Q: What does HSE06 with spin-orbit coupling where it matters, averaged at 300 K, over all directions give for MnAlSi (space group P4/mmm) (carriers: holes)?
A: The average effective mass of holes with the HSE06 hybrid functional is 1.48 m0.

Task: estimate the r2SCAN+rVV10 with independent particles and HSE06's gap, at 589 nm result for KCdCl3 (space group Pnma) (gap: HSE06, wavelength: 589, thickness: 500).
Answer: refractive index at 589 nm (for photon energies below the direct gap) 1.79 and Δn at 589 nm (for hν < direct E_g) 0.020

Q: What does r²SCAN give for TiVAl4B12 (space group P6/mmm) (remark: the magnetic order is undecided)?
A: The magnetic moment per atom is 0.03 Bohr magnetons per atom.

Task: estimate the r2SCAN+rVV10 result for Ca4SnTe5 (space group R-3m).
Answer: bulk modulus B_0 42 GPa

Q: What does r²SCAN give for a (10-11) slab of AlB2-type yttrium diboride (space group P6/mmm)?
A: The surface energy is 1.80 J/m^2.

Q: What does r2SCAN+rVV10 give for patronite vanadium tetrasulfide?
A: The mean atomic volume is 21.0 Å³ per atom.
Experiment gives it a volume of 20.99 Å³/atom (diffraction).

Task: estimate the r2SCAN+rVV10 result for magnesium indium telluride (space group I-4).
Answer: theoretical lowest direct bandgap 1.70 eV

Q: What does AMSET without the carriers' screening of phonons (r2SCAN's bands fitted to HSE06's, with spin-orbit coupling) give for AgCuAl2Se4 (space group I-42m)?
A: The n-type carrier mobility at 600 K computed with AMSET is 166 cm²/(V s), the maximum n-type power factor at 600 K (AMSET) is 5.6 μW/(cm K²), the S (AMSET, n_e = 10¹⁹ cm⁻³, T = 600 K) is -177 μV K⁻¹, the ZT at optimal n-type doping (T = 600 K, assumed κ_L) is 0.27, the AMSET-calculated n-type mobility at 600 K along the axis with the second-highest mobility is 176 cm²/(V s) and the electron POP scattering rate at 600 K (undoped crystal) is 53.2 per ps.

Q: What does GGA-PBEsol give for a (01-12) slab of Li5Ga2Al2 (space group P-3m1)?
A: The surface energy is 0.90 J/m^2.

Q: What does r2SCAN+rVV10 give for a (111) slab of TlNbI3Br2Cl (space group P1)?
A: The surface energy is 0.11 J/m^2.

Q: What does r²SCAN give for YIn11N12 (space group Pmc2_1)?
A: The ε_elec from r2SCAN is 8.22.

Q: What does HSE give for Co2AlRh3Se2S6 (space group R-3m)?
A: The theoretical band gap E_g is 1.41 eV.

Task: estimate the r2SCAN+rVV10 result for the (105) surface of KAu8Ga14 (space group I4/mmm).
Answer: surface energy 0.96 J/m^2

Q: What does r²SCAN give for Au2SnSb (space group Pmmn)?
A: The bulk modulus B_0 is 90 GPa.

Q: What does r²SCAN give for sodium hexafluoroaluminate (space group R3)?
A: The bulk modulus B_0 is 55 GPa.

Task: estimate the HSE result for InAl3As4 (space group I-42m).
Answer: theoretical lowest direct bandgap 2.17 eV and bandgap calculated with spin–orbit coupling (SOC) 2.02 eV

Q: What does r²SCAN give for LiLaInNbN4 (space group I-4)?
A: The mass density is 5.83 g cm⁻³, the energy relative to competing phases is 77 meV atom⁻¹ and the cohesive energy of the solid is 5.13 eV/atom.

Q: What does GGA-PBEsol give for Hf2BeB (space group Amm2)?
A: The shear elastic modulus is 113 GPa and the elastic modulus is 271 GPa.

Task: estimate the r2SCAN+rVV10 result for BiTaS2 (space group P6_3/mmc).
Answer: flat-surface solar absorptance 46 %, light transmittance τ_v of a layer of thickness 10 nm under daylight illumination 44 %, LSPR quality factor −ε′/ε″ (λ = 633 nm) 0.19, optical reflectivity at a wavelength of 633 nm 47 % and polarization contrast in reflectance at 633 nm 21 points

Task: estimate the r²SCAN result for ZrNb13N (space group P4/nmm).
Answer: magnetic moment per atom 0.00 Bohr magnetons per atom

Task: estimate the r²SCAN result for CuAlSi2As4 (space group I-42m).
Answer: mean atomic volume 21.1 Å³ per atom

Task: estimate the r2SCAN+rVV10 result for Cs2MgHgBr6 (space group Fm-3m).
Answer: shear elastic modulus 14 GPa and elastic modulus 36 GPa

Task: estimate the AMSET without the carriers' screening of phonons (r2SCAN's bands fitted to HSE06's, with spin-orbit coupling) result for Bi2TeS2 (space group R3m).
Answer: relative contribution of polar optical phonons to electron scattering in the pure crystal at 300 K 92 %, n-type power factor anisotropy at 300 K (AMSET, best-axis peak over worst-axis value at the same doping) 6.4, maximum n-type power factor along the best axis at 300 K (AMSET) 3.8 μW/(cm K²), AMSET n-type conductivity at 300 K for n = 10¹⁹ cm⁻³ 176 S/cm and AMSET-calculated mobility at 300 K for an electron concentration of 10¹⁹ cm⁻³ 110 cm²/(V s)

Task: estimate the r²SCAN result for a (010) slab of Ga6O3N4 (space group Imm2) (remark: may be polar).
Answer: surface energy 1.42 J/m^2